DFT results

- cubic Cs$_2$SiF$_6$ (space group Fm$\bar{3}$m), +2% uniaxial strain along [111]: GW (G0W0@PBEsol) calculated minimum direct energy gap 11.06 eV
- Sb2BiClI2 (space group Pmc21): PBE+rVV10L calculated E$_g$ 0.00 eV
- rhombohedral ordered Sn$_{0.5}$Ge$_{0.5}$ (space group R$\bar{3}$m): GFN1-xTB (tight binding) Voigt–Reuss–Hill shear modulus 16.20 GPa, Young's modulus E in the Hill approximation 44.19 GPa, elastic modulus C$_{11}$ 71.19 GPa, elastic modulus C$_{12}$ 47.64 GPa, elastic modulus C$_{13}$ 38.93 GPa, elastic modulus C$_{33}$ 96.45 GPa
- rhombohedral K$_4$PI (space group R$\bar{3}$m): PET-OMAD-S (machine-learned potential) ΔE$_f$ -0.66 eV/atom
- Ag2Hg (space group I4/mmm): DFT-LDA calculated E$_g$ 0.00 eV
- monoclinic PtCuAl$_2$ (space group P2/m), +3% biaxial strain in the (001) plane: PW91 electronic density of states near the Fermi level (within about 0.2 eV) 0.349 states/eV per atom, avg. Fermi velocity v$_F$ 7.059 10⁵ m/s
- rhombohedral BiOF (space group R$\bar{3}$m): GW (G0W0@PBE) calculated minimum direct energy gap 4.207 eV; vs observed: BiOF (matlockite (PbFCl) type, P4/nmm): band gap = 3.6 eV
- monoclinic MoRuSe$_2$Te$_2$ (space group P2/m): rVV10 (remark: doubtful: it includes the strain energy of another functional's geometry) ΔE$_f$ -0.14 eV/atom
- triclinic ordered Si$_{2.25}$Ge$_{0.75}$N$_4$ (space group P1), -0.5% biaxial strain in the (100) plane: HSE06@PBE calculated minimum direct energy gap 5.445 eV
- rhombohedral AgLiNb$_2$O$_6$ (space group R3): optB88-vdW (remark: doubtful) m$_h$* (harmonic average over directions) 2.033 mₑ
- MgCu2-type SrAl$_2$ (space group Fd$\bar{3}$m): GGA-PBEsol VRH Poisson's ratio 0.193, polycrystalline longitudinal sound velocity 5.540 km s⁻¹, polycrystalline shear wave velocity 3.418 km s⁻¹, θ$_D$^el 395.0 K
- MnP-type FeAs, +0.75% biaxial strain in the (100) plane: GGA-PBEsol unit-cell edge length a 5.351 Å, b-axis length 3.243 Å, c 6.005 Å, D$_{calc}$ 8.335 g/cm^3, average nearest-neighbor distance ⟨d$_{NN}$⟩ 2.306 Å, min. As–1NN distance 2.306 Å; vs observed: FeAs (Pnma): a = 5.44, b = 3.371, c = 6.026 Å (diffraction, on the paper's own axes); unstrained FeAs (Pnma): density = 7.83 g/cm³ (298 K)
- monoclinic ordered In$_{0.5}$Ga$_{0.5}$N (space group Cm), +5.4% shear strain between [100] and [010]: GGA-PBEsol m$_h$* (harmonic average over directions) 0.136 mₑ, strain energy per atom 8.126 meV per atom, τ$_{shear}$ 3.615 GPa
- orthorhombic Te$_6$O$_{11}$Br$_2$ (space group Cmcm): GGA-PBE average electron effective mass 0.86 mₑ
- MoS$_2$, 2D sheet, +1% biaxial strain in its plane: HSE calculated minimum direct energy gap 2.169 eV
- 2H-WS$_2$ (space group P6$_3$/mmc): r2SCAN+rVV10 frequency of the lowest Γ-point optical mode (negative values denote imaginary frequencies) 25.17 cm^-1